Calculated properties

DFT-PBEsol predicts that cubic AlP (3 GPa) has a lattice constant a of 5.410 Å, a density of 2.431 g/cm³, a mean distance to the nearest neighbour of 2.343 Å, a shortest distance from P to its first shell of neighbours of 2.343 Å, a longest distance from P to its first shell of neighbours of 2.343 Å and a change in volume of -3.187 %. Measurements on AlP (cubic, F-43m) at ambient pressure find a density of 2.4 g/cm³ (300 K). Measurements on AlP (sphalerite, F-43m) at ambient pressure find a = 5.451 Å (298 K).
PET-OMat-S (machine-learned potential) gives A15 Mo3Os in Pm-3n a volume of 15.5 Å³ per atom. In experiments on it, the volume is 15.33 Å³/atom (diffraction).
DFT (LDA) gives A15 Ti3Sb a density of states within about 0.2 eV of the Fermi level of 1.658 states/eV per atom.
PET-OMAD-S (machine-learned potential) gives B20 PtAl in P213 a longitudinal speed of sound in a polycrystal of 4.662 km/s, a transverse speed of sound in a polycrystal of 2.357 km/s and an elastic Debye temperature of 323.3 K.